crystal & space group & system & measured & method & remark & result \\
\hline
PdCu4Mg3Zn & Fmm2 & - & - & r2SCAN & - & E_f -0.16 eV atom⁻¹ \\
Pb5SnTe6 & C2/m & - & - & GFN1-xTB (tight binding) & without LO-TO splitting & highest-frequency Γ mode without LO–TO splitting 171 cm^-1 \\
AuCuZn2 & Pmmn & (001) in-plane biaxial strain of -2.4% & unstrained AuCuZn2 (Fm-3m): volume = 14.26 Å³/atom (diffraction) & vdW-DF3-opt1 & - & atomic volume 13.8 Å3/atom \\
Cr3Al4 & I4/mmm & - & - & TASK & - & electronic DOS in a window of about ±0.2 eV centered on the Fermi energy 0.332 states/eV per atom; spin polarization near the Fermi level -12.77 %; highest spin magnetic moment among all atomic sites 2.561 μ_B \\
W17O47 & P2/m & - & - & LDA & doubtful: it includes the strain energy of another functional's geometry & E_f -2.50 eV atom⁻¹ \\
Sr2MgI6 & C2/m & - & - & GLLB-SC & - & calculated smallest direct gap 5.823 eV \\
K2MgCoH6 & P-3m1 & - & - & r2SCAN & - & elastic constant C33 116.9 GPa; elastic constant C44 10.89 GPa; VRH Poisson's ratio 0.218; speed of sound (longitudinal, polycrystalline) 4.752 km/s; vt (polycrystal) 2.854 km/s; ΘD (elastic) 390.9 K \\
Sc2Ir2Zn & Immm & - & - & SG4 & - & calculated energy gap 0.00 eV \\
Pb3Hg2S4Te & R3m & at 6 GPa & - & TM & - & electronic DOS in a window of about ±0.2 eV centered on the Fermi energy 0.066 states/eV per atom \\
SrGa4Ge3 & P4/mmm & - & - & HSE06 & - & E_f -0.08 eV atom⁻¹ \\
NbCr6Ge6 & P6/mmm & - & - & SCAN & - & electronic DOS in a window of about ±0.4 eV centered on the Fermi energy 0.825 states/eV per atom \\
Ba2RuZnO6 & Fm-3m & - & - & HSE06 & not the ground state & atomic volume 13.1 Å3/atom \\